Crystal	Space group	System	Functional	Remark	Calculated band gap [eV]	experiment
MoSSe	P3m1	sheet, 4 layers	PBE+D3(BJ)	-	0.0	MoSSe (P3m1): optical gap = 1.68 eV (film, 1 layer, photoluminescence)
Hg2SeTe	Pmc21	(110) surface, 7.7 Å film	HSE	-	1.3	-
epsilon-gallium(II) selenide	-	2D sheet, thickness of 4 layers	HSE06@PBE	-	1.8	GaSe (two tetralayers, P-6m2): band gap = 3.0 eV (few layers, film, 2 layers, 77 K, STS)
Ti3Al2N5	C2/m	-	GGA-PBEsol	-	0.0	-
lithium indium oxide (112̄0) surface	R3̄m	t_film = 9.5 Å	GGA-PBEsol	-	1.6	LiInO2 (I41/amd): optical gap = 4.0 eV (from a Tauc plot, at an unstated temperature, by diffuse reflectance, on a powder)
InAuNiSn	P3m1	-	vdW-DF2	-	0.0	-
fcc elemental silver (111) surface	-	t_film = 7.0 Å	SCC-DFTB (tight binding)	-	0.0	bulk Ag (Fm-3m): band gap = 0 eV (a metal, no gap)
Li₄In₃GaSe₈	R3m	-	optB88-vdW	doubtful: the gap is so narrow that the bands may be crossed or inverted	0.1	-
GaAlO₃ (0001) surface	R3̄	t_film = 4.5 Å	WC	-	2.8	GaAlO3 (alloy, R-3c): band gap = 6.45 eV (film, XPS energy-loss onset)
In₃AsSb₂ (100) surface	I4̄m2	t_film = 6.8 Å	WC	-	0.2	-
BaSrPb₂O₆	Imm2	-	LAK	-	0.5	-
NaNCO	Cm	-	optB88-vdW	-	4.5	-
zirconium oxide	-	(101)-oriented slab, slab thickness of about 15 Å	HSE06@PBE	-	5.7	-
Na3BSe2S	Cc	-	r²SCAN	-	2.6	-
Y2ScInN4	R3m	(11-20) surface, 5.0 Å film	DFT-LDA	-	0.6	-
titanium orthosilicate	F4̄3m	-	GGA-PBEsol	-	4.1	-
GeSi₂N₄ (010) surface	P2₁/m	t_film = 7.4 Å	HSE06@PBE	-	2.3	-
Cu₃Al₂ (100) surface	C2/m	t_film = 3.5 Å	GGA-PBE	-	0.0	bulk Cu3Al2 (δ): band gap = 0 eV (metallic, no gap)
CaCo₂As₂ (100) surface	I4/mmm	t_film = 8.0 Å	GGA-PBE	-	0.0	-
hcp Re	P63/mmc	(11-20) surface, 9.7 Å film	r²SCAN	-	0.0	bulk Re (P63/mmc): band gap = 0 eV (a metal, no gap)
Al₄N₃F₃ (100) surface	C2	t_film = 8.2 Å	HSE06@PBE	-	3.7	-
Ir₃Rh (010) surface	C2/m	t_film = 6.8 Å	r²SCAN	-	0.0	-
MgSbSe3	R-3	sheet, 2 layers	HSE	-	1.7	-
monoclinic InGaO3	C2/m	-	PBE0@PBE	-	4.1	band gap = 3.3 eV (β-Ga2O3 type, approximate)